{"formula": "ω-Zr", "sg": "P6/mmm", "case": "(0001) surface, 8.3 Å film", "xc": "DFT-PBEsol", "work function [eV]": 3.52, "lab value": "Zr (P63/mmc): work function = 4.05 eV (thermionic)"}
{"formula": "WMoS2Se2", "sg": "Cm", "case": "sheet, 2 layers", "xc": "HSE06@PBE", "calculated smallest direct gap [eV]": 1.954, "lab value": "WMoS2Se2 (alloy, P63/mmc): optical gap = 1.74 eV (nanostructure, UV-Vis absorbance)"}
{"formula": "ScAgSn", "sg": "P31m", "case": "Al_Sn (next to 6 Ag and 3 Sc), substitution level 1/9", "xc": "DFT (LDA)", "remark": "doubtful: it includes the strain energy of another functional's geometry", "substitution energy [eV]": -0.10}
{"formula": "GaAlSe₃(010) surface", "sg": "Cm", "case": "d_slab = 7.6 Å", "xc": "DFT-PBEsol", "electron affinity [eV]": 4.37}
{"formula": "Ru₃Rh(001) surface", "sg": "Cmcm", "case": "d_slab = 4.3 Å", "xc": "DFT-PBE", "density of states within about 0.2 eV of the Fermi level [states/eV per atom]": 1.502}
{"formula": "ordered Cd₀.₅Hg₀.₅Te(100) surface", "sg": "Pmn2₁", "case": "d_slab = 6.9 Å", "xc": "HSEsol", "electron affinity [eV]": 3.70}
{"formula": "gray tin (Sn)", "case": "(111) facet, H-terminated 7.5 Å slab", "xc": "DFT-PBEsol", "electron affinity [eV]": 4.38}
{"formula": "NiAgCu₂", "sg": "I4̄m2", "xc": "DFT-PBEsol", "elastic constant C13 [GPa]": 150.5, "elastic constant C33 [GPa]": 200.7, "elastic constant C44 [GPa]": 86.05, "Poisson's ratio (Hill average)": 0.363}
{"formula": "FeCo2Ni3", "sg": "C2/m", "case": "(100) surface, 8.0 Å film", "xc": "DFT-PBEsol", "calculated band gap [eV]": 0.00}
{"formula": "YScIn2N4", "sg": "R-3m", "xc": "DFT-PBE", "lattice constant a [Å]": 3.363, "lattice constant c [Å]": 31.92}
{"formula": "ZrTaIr₂Si₂(100) surface", "sg": "Pmn2₁", "case": "d_slab = 5.8 Å", "xc": "PET-OMat-S (machine-learned potential)", "surface energy [J/m2]": 2.48}
{"formula": "ordered Al₁.₅In₀.₅O₃", "sg": "R3", "xc": "RPBE", "electron effective mass [m_e]": 0.36}
{"formula": "thortveitite-type In₂Ge₂O₇", "xc": "HSE06@PBE", "calculated band gap [eV]": 3.76, "lab value": "band gap = 4.43 eV"}
{"formula": "SbPO₄", "sg": "P2₁/m", "case": "nanosheet, number of layers: 1", "xc": "r²SCAN+D3(BJ)", "electron effective mass [m_e]": 2.20}
{"formula": "GeBiSbTe₄", "sg": "R3m", "xc": "DFT (LDA)", "calculated band gap [eV]": 0.21, "lab value": "GeBiSbTe4 (trigonal, R-3m): band gap = 0.2 eV"}
{"formula": "B27 FeB(001) surface", "case": "d_slab = 4.0 Å", "xc": "DFT-PBEsol", "magnetic moment [μB/atom]": 0.99}
{"formula": "PbSnSSe", "sg": "P3m1", "case": "As_Se, substitution level 1/9", "xc": "DFT (LDA)", "remark": "doubtful: it includes the strain energy of another functional's geometry", "substitution energy [eV]": 0.91}
{"formula": "diamond-cubic Ge", "xc": "RPBE", "volume [Å³/atom]": 24.8, "lab value": "volume = 22.64 Å³/atom (298 K, diffraction)"}
{"formula": "BAlNP(112̄0) surface", "sg": "R3m", "case": "d_slab = 9.5 Å", "xc": "WC", "ionization potential [eV]": 5.06}
{"formula": "LaY₂ScO₆", "sg": "R3", "xc": "SevenNet-l3i5+D3(BJ) (machine-learned potential)", "formation energy [eV/atom]": -3.56}
{"formula": "TiV₂TaSi₄", "sg": "Pmm2", "xc": "DFT-PBEsol", "remark": "doubtful", "lattice constant a [Å]": 2.975, "lattice constant b [Å]": 7.986, "lattice constant c [Å]": 4.741}
{"formula": "SbVSe₄", "sg": "Imma", "xc": "DFT-PBEsol", "volume [Å³/atom]": 24.3}
{"formula": "Li₂SiGeO₅", "sg": "Cc", "xc": "AM05", "electron effective mass [m_e]": 0.57}
{"formula": "pyrite-type CuSe₂(001) surface", "case": "d_slab = 6.0 Å", "xc": "DFT-PBEsol", "mean distance to the nearest neighbour [Å]": 2.411, "distance between the film's outermost nuclei [Å]": 4.430, "shortest distance between two atoms [Å]": 2.399}
{"formula": "InGa5P6", "sg": "P1", "xc": "DFT-HSE06", "calculated widest gap near the Fermi level [eV]": 2.201, "calculated gap between filled and empty levels [eV]": 2.201}
{"formula": "GaAlO3", "sg": "R-3", "case": "(0001) surface, 4.5 Å film", "xc": "MACE-MPA-0 (machine-learned potential)", "surface energy [J/m2]": 1.08}
{"formula": "LiSi₂N₃", "sg": "Cmc2₁", "case": "Sb_Si, substitution level 1/12", "xc": "mBJ", "net spin moment of the cell [μB]": 1, "largest spin moment on one atom [μB]": 0.292}
{"formula": "MnI₂", "sg": "P3̄m1", "case": "nanosheet, number of layers: 1", "xc": "HSEsol", "remark": "not the ground state", "magnetic moment [μB/atom]": 1.67}
{"formula": "IrCoCu2Al4", "sg": "Cmm2", "case": "neutral Al vacancy (site 3 of 3), 32-atom cell, from the pure elements", "xc": "DFT-PBEsol", "formation energy [eV]": 2.93}
{"formula": "SrPbZrTiO6", "sg": "I-4", "case": "(100) surface, 11.4 Å film", "xc": "revPBE", "remark": "doubtful: it includes the strain energy of another functional's geometry", "surface energy [J/m2]": 0.82}
{"formula": "ordered In₀.₅Ga₀.₅As", "sg": "P1", "case": "neutral In_Ga (site 1 of 3), 24-atom simulation cell, with respect to the elemental phases", "xc": "MACE-MPA-0+D3(BJ) (machine-learned potential)", "formation energy [eV]": 0.19}
{"formula": "SnSiGe2", "sg": "Fmm2", "case": "(010) surface, 14.8 Å film, hydrogen-capped", "xc": "PBE+D3", "calculated smallest direct gap [eV]": 0.427}